Simulation summary

Compound & Space group & Case & measured & Functional & Remark & Result \\
\hline
trigonal In3NAs2 & P3m1 & +1.5% [0001] uniaxial strain & - & optB88-vdW & - & DOS within ~0.2 eV of EF 0.140 states/eV per atom \\
spinel magnesium orthogermanate & - & - & refractive index 1.769 (powder, at 589 nm, grain immersion in white light) & r2SCAN & - & lowest zone-center optical phonon frequency (negative if imaginary) 212.3 cm⁻¹; relative permittivity εr (electronic contribution, averaged over directions) 3.168; zero-frequency electronic refractive index (directional average) 1.780; linear birefringence (e-ray index minus o-ray index) 0.000 \\
Mg3Zn2O5 & C2/m & +1.5% biaxial strain in the (010) plane & - & MACE-MPA-0 (machine-learned potential) & - & average volume per atom 10.1 Å³/atom \\
tetragonal InAl4P3As2 & I-4m2 & - & - & mBEEF & - & average volume per atom 22.3 Å³/atom \\
RhPdCuAl & F-43m & at 3 GPa & - & r2SCAN & - & average volume per atom 13.0 Å³/atom \\
MgCd2S2Se & Imm2 & at 3 GPa & - & HSE06 & - & average volume per atom 24.5 Å³/atom \\
cubic Bi3GaO & Pm-3m & - & - & PBEsol & - & lowest zone-center optical phonon frequency (negative if imaginary) -38.99 cm⁻¹ \\
cubic LiZrIrSn & F-43m & - & - & r2SCAN+D3(BJ) & - & lowest zone-center optical phonon frequency (negative if imaginary) 156.6 cm⁻¹; relative permittivity εr (electronic contribution, averaged over directions) 15.52; zero-frequency electronic refractive index (directional average) 3.939; linear birefringence (e-ray index minus o-ray index) 0.000 \\
orthorhombic AgSn2Te3 & Immm & +1% [010] uniaxial strain & - & rMS-RPBEl & - & DOS within ~0.2 eV of EF 0.383 states/eV per atom; ΔE vs. the undeformed cell 0.888 meV/atom; σ (uniaxial, tension positive) 0.845 GPa \\
rhombohedral CuAuSn & R-3m & using the CuInSn cell parameters & - & PBEsol+D3(BJ) & - & theoretical band gap Eg 0.00 eV \\
trigonal ordered Sn0.25Si0.25Ge0.5 & P3m1 & at 3 GPa & - & PBEsol & - & average volume per atom 23.7 Å³/atom \\
tetragonal GaBN2 & P-4m2 & - & - & LDA & - & max. Γ phonon freq. (computed cell) 950.6 cm⁻¹ \\
Cs2AgAuTe2 & P-6m2 & -1% uniaxial strain along [0001] & - & LDA & - & average volume per atom 34.0 Å³/atom \\
rhombohedral GaAlAsSb & R3m & biaxial ε∥ = -2%, (0001) plane & - & optB88-vdW & - & average volume per atom 26.7 Å³/atom \\
cubic In2MnZnF6 & Fm-3m & biaxial ε∥ = +2%, (110) plane & - & MACE-MPA-0 (machine-learned potential) & without LO-TO splitting & ω_max(Γ) 407 cm⁻¹ \\
monoclinic Cs3LaY2S6 & Cm & - & - & PET-OMat-S (machine-learned potential) & without LO-TO splitting & ω_max(Γ) 252 cm⁻¹ \\
Na2InSbI6 & R3 & - & - & TASK & - & electron effective mass m* 0.68 m0 \\
tetragonal BaIr2BAs & I4mm & - & - & r2SCAN & - & (ρλ)_c 29.76 10⁻¹⁶ Ω m² \\
Cr3Si-type Mo3Al & - & - & - & MS1 & - & formation energy per atom -0.23 eV per atom \\
orthorhombic HfCo5 & Cmmm & - & - & PBEsol & - & formation energy per atom -0.13 eV per atom \\
tetragonal La2CaAl & P4/mmm & - & - & WC & - & DOS within ~0.2 eV of EF 1.574 states/eV per atom; average Fermi velocity 2.296 10⁵ m/s \\
trigonal Al6As5Sb & P3m1 & (0001)-plane biaxial strain: +3%, cell clamped out of plane & - & PET-OMat-S+D3(BJ) (machine-learned potential) & - & ΔE vs. the undeformed cell 20.87 meV/atom; mean in-plane stress σ∥ (positive = tensile) 4.396 GPa \\
cubic MgScPtAu & F-43m & - & - & r2SCAN-L & - & formation energy per atom -0.88 eV per atom \\
hexagonal ScPdP & P-62m & - & - & HISS & - & average volume per atom 15.7 Å³/atom \\